First-principles data

According to DFT-r2SCAN, Hf11N8O12Ti in Pmm2, orthorhombic has a ΔEf of -2.91 eV per atom.
According to DFT-r2SCAN, Ir4Nd11Tl9 in Cmmm, orthorhombic has a ΔEf of -0.61 eV per atom.
According to DFT-r2SCAN, Mo7Ti in P4/mmm, tetragonal has a ΔEf of -0.09 eV per atom.
At the r2SCAN+rVV10 level, CuHgInTe3 in C2221 shows a ΔEf of -0.27 eV per atom.
At the r2SCAN0 level, Ba16MoO32Zr7 in P4/mmm, tetragonal shows a ΔEf of -3.33 eV per atom.
According to DFT-r2SCAN, CuO24Pb7Ti8 in P4mm, tetragonal has a ΔEf of -2.50 eV per atom.
At the DFT-r2SCAN level, P27PtZr26 in Fm-3m, cubic shows a ΔEf of -1.45 eV per atom.
At the r2SCAN+D4 level, TiS3 (titanium trisulfide) in P2_1/m, monoclinic shows a ΔEf of -1.16 eV per atom.
At the r2SCAN+rVV10 level, Cu2GeHgSSe3 in Cm, monoclinic shows a ΔEf of -0.31 eV per atom.
According to DFT-r2SCAN, CsCl-type YZn (no spin) has a ΔEf of -0.39 eV per atom. Experiment gives YZn (Pm-3m) a formation enthalpy of -89.7 kJ/mol (give or take 0.023, extrapolated from higher temperatures, at 298 K, from the vapour pressure of zinc).
At the r2SCAN+rVV10 level, AgFeMo2O8 in C2/m shows a ΔEf of -1.77 eV per atom.
At the r2SCAN+rVV10 level, CsCOF3 in P21/c shows a ΔEf of -2.19 eV per atom.
At the DFT-r2SCAN level, Ba3Nb5O15 in P4/mbm shows a ΔEf of -3.12 eV per atom.
At the DFT-r2SCAN level, Mo3Si4 in I4/mmm, tetragonal shows a ΔEf of -0.41 eV per atom.
At the DFT-r2SCAN level, cubic Laves phase Pd2Sr in Fd-3m, cubic shows a ΔEf of -0.66 eV per atom.
At the DFT-r2SCAN level, orthorhombic lanthanum rhodate shows a ΔEf of -2.40 eV per atom.
At the DFT-HSE06 level, LaN4PZn2 in P3_121, trigonal shows a ΔEf of -0.80 eV per atom.
According to DFT-r2SCAN, YSi (yttrium monosilicide) in Pnma, orthorhombic has a ΔEf of -0.90 eV per atom. As measured, YSi (Cmcm) has a formation enthalpy of -135 kJ/mol (298 K).
At the DFT-HSE06 level, GaAsO4 in C2221 shows a ΔEf of -1.58 eV per atom. Experiment gives GaAsO4 (P3121) a formation enthalpy of -240.6 kcal/mol (298 K).
At the r2SCANh level, O3VY in Pnma, orthorhombic shows a ΔEf of -3.42 eV per atom.
According to r2SCAN+rVV10, CuNdOTe in P4/nmm, tetragonal has a ΔEf of -2.02 eV per atom.
At the DFT-r2SCAN level, orthorhombic AlDyPd shows a ΔEf of -0.94 eV per atom.
According to HSEsol, Cs12Hg11Sb12Se36Sr in Cm, monoclinic has a ΔEf of -0.65 eV per atom.
According to DFT-r2SCAN, InPd5Se in P4/mmm, tetragonal has a ΔEf of -0.41 eV per atom.